Calculated properties

Zn2SSe (space group P-4m2) / r2SCAN / formation energy per atom: -0.91 eV per atom
ordered Sn0.125Si0.875C (space group R3m) / PET-OMat-S+D3(BJ) (machine-learned potential) / formation energy per atom: -0.11 eV per atom
Ti-Zn-Tl-Sn compound Ti12Zn2TlSn (space group P-6m2) / r2SCAN / formation energy per atom: -0.13 eV per atom
SnF2 (space group Fm-3m) / PBE / formation energy per atom: -2.18 eV per atom; vs expt.: SnF2 (monoclinic, C2/c): formation enthalpy = -649 kJ/mol
Rh-Cu-Al compound RhCuAl2 (space group P4/mmm) / PBE / formation energy per atom: -0.64 eV per atom
cesium telluride Cs2Te (space group P63/mmc) / PBEsol / formation energy per atom: -1.00 eV per atom; vs expt.: Cs2Te (Pnma): formation enthalpy = -363 kJ/mol (at 298.15 K, by solution calorimetry)
thallium copper oxide TlCuO (space group Cmcm) / SevenNet-0 (machine-learned potential) (remark: doubtful: it relaxed to a cell whose proportions differ from the given one's by over 8%) / formation energy per atom: -0.51 eV per atom
Ti2Si3C3Sn2 (space group R3m) / PBEsol (remark: doubtful: it includes the strain energy of another functional's geometry) / formation energy per atom: 0.33 eV per atom